At the PET-OMAD-S (machine-learned potential) level, Sc2InN3 (Immm) (+2.4% biaxial strain in the (001) plane) shows a volume of 12.0 Å³ per atom.
At the SCAN level, B2AsSb (P-4m2) shows a volume of 15.7 Å³ per atom.
At the PBE+D3(BJ) level, In3B5N8 (P3m1) shows a volume of 11.4 Å³ per atom.
At the PBE+D3 level, InGaGe (P63/mmc) shows a volume of 23.1 Å³ per atom.
At the PBE+D3(BJ) level, VMoS2Se2 (P-6m2) shows a volume of 18.2 Å³ per atom.
According to PET-OMAD-S (machine-learned potential), AlB2-type hafnium diboride has a volume of 9.8 Å³ per atom. When it is measured, the volume is 9.90 Å³/atom (diffraction).
At the PBE level, Na3GdBr6 (R3) shows a volume of 32.5 Å³ per atom.
According to PBE, PdPtGe (Pm) has a volume of 15.6 Å³ per atom.
According to PBEsol, PtNi3Ge2Si2 (Amm2) has a volume of 13.1 Å³ per atom.
At the PBEsol level, AgAu3Se2 (R-3m) shows a volume of 19.8 Å³ per atom.
According to PET-OMat-S (machine-learned potential), NaSb (P63/mmc) (started as NiAs type) has a volume of 29.4 Å³ per atom. Experiment gives NaSb (P21/c) a volume of 29.80 Å³/atom (diffraction).
According to r2SCAN, Ru5GeSi4 (R-3m) has a volume of 12.7 Å³ per atom.
According to MACE-MPA-0 (machine-learned potential), Ag3CuI4 (P-43m) (+1.6% biaxial strain in the (110) plane) has a volume of 34.8 Å³ per atom.
At the SevenNet-l3i5+D3(BJ) (machine-learned potential) level, In2S3 (R-3m) shows a volume of 22.1 Å³ per atom. Measurements on In2S3 (R-3c) find a volume of 21.83 Å³/atom (diffraction).
According to MACE-MPA-0 (machine-learned potential), Fe7Co (P2/m) (-0.8% biaxial strain in the (100) plane) has a volume of 11.7 Å³ per atom.
At the MACE-MPA-0 (machine-learned potential) level, octalithium stannate (R-3) shows a volume of 9.1 Å³ per atom. In experiments on it, the volume is 8.77 Å³/atom (diffraction).
At the PET-OMat-S (machine-learned potential) level, LaMn4In8 (I4/mmm) shows a volume of 19.3 Å³ per atom.
According to rev-vdW-DF2, Mo4S3Te5 (P3m1) has a volume of 22.7 Å³ per atom.
At the PBEsol level, C36 Laves phase TaCo2 shows a volume of 12.2 Å³ per atom. Experiment gives TaCo2 (Fd-3m) a volume of 12.59 Å³/atom (diffraction).
At the PBE level, CSi3 (P3m1) shows a volume of 14.9 Å³ per atom.
According to MACE-MPA-0 (machine-learned potential), CaNbAsO6 (P312) has a volume of 13.0 Å³ per atom.
At the PET-OMat-S (machine-learned potential) level, CdZnSe2 (P3m1) (-3% uniaxial strain along [1-100]) shows a volume of 26.4 Å³ per atom.
According to MACE-MPA-0 (machine-learned potential), cobalt aluminide (P3m1) has a volume of 12.9 Å³ per atom.
According to PBE+D3(BJ), BaZrTe6 (Amm2) (-3% biaxial strain in the (001) plane) has a volume of 29.0 Å³ per atom.